{"compound": "monoclinic CoNi3Si4", "space_group": "Pm, #6", "system": "under biaxial strain of +1% in the (100) plane", "method": "PBEsol", "unit-cell parameter a [Å]": 5.086, "length of lattice vector b [Å]": 3.272, "lattice constant c [Å]": 5.682, "calculated density [g/cm^3]": 6.101, "average nearest-neighbor distance ⟨dNN⟩ [Å]": 2.260, "minimum first-shell distance around Ni [Å]": 2.253}
{"compound": "G-phase Sc6Co16Si7", "method": "PBE", "unit-cell parameter a [Å]": 11.38, "expt.": "a = 11.438 Å (Mg6Cu16Si7 type)"}
{"compound": "cubic ordered Cd0.75Zn0.25S", "space_group": "P-43m, #215", "system": "same cell size and shape as Cd3ZnSe4", "method": "Stillinger-Weber (force field)", "K0 [GPa]": 48}
{"compound": "In4AlGaAs4Sb2", "space_group": "P3m1", "system": "-2.4% uniaxial strain along [1-100]", "method": "PBEsol", "average strain perpendicular to the loading direction [%]": 0.699}
{"compound": "rhombohedral LiNbSe3", "space_group": "R-3c, #167", "method": "revTPSS", "remark": "doubtful", "electronic density of states near the Fermi level (within about 0.2 eV) [states/eV per atom]": 0.162}
{"compound": "tetragonal BiSbO4 (bismuth antimonate)", "space_group": "P-4m2, #115", "method": "PBE", "cell volume per atom [Å^3/atom]": 13, "expt.": "BiSbO4 (C2/c): volume = 12.86 Å³/atom (293 K, diffraction)"}
{"compound": "ordered In0.5Ga0.5Se", "system": "free-standing 2D crystal", "method": "HSEsol", "calculated direct band gap [eV]": 2.605}
{"compound": "TaNbC2", "space_group": "R-3m", "system": "+2% uniaxial strain along [11-20]", "method": "PBE", "cell volume per atom [Å^3/atom]": 11}
{"compound": "orthorhombic NbWMo2S8", "space_group": "Pmm2, #25", "system": "(010) biaxial strain, ε∥ = -3%, ε⊥ = 0", "method": "r2SCAN+D3(BJ)", "average nearest-neighbor distance ⟨dNN⟩ [Å]": 2.390, "minimum first-shell distance around S [Å]": 2.384, "maximum distance from S to its first-shell neighbors [Å]": 2.429}
{"compound": "trigonal ordered InSe0.75S0.25", "space_group": "P3m1, #156", "method": "PBE+D3(BJ)", "conduction-band effective mass [mₑ]": 0.09}
{"compound": "rhombohedral Zr5Al2C3", "space_group": "R-3m, #166", "system": "(11-20) biaxial strain, ε∥ = +1.6%, ε⊥ = 0", "method": "PET-MAD-S 1.6 (machine-learned potential)", "energy relative to the unstrained structure [meV/atom]": 8.145, "mean biaxial stress (tension positive) [GPa]": 4.790}
{"compound": "rhombohedral CuGaO2 (copper(I) gallium oxide)", "space_group": "R3m, #160", "system": "at p = 1.5 GPa", "method": "WC", "cell volume per atom [Å^3/atom]": 12, "expt.": "CuGaO2 (R-3m) at ambient pressure: volume = 11.32 Å³/atom (diffraction)"}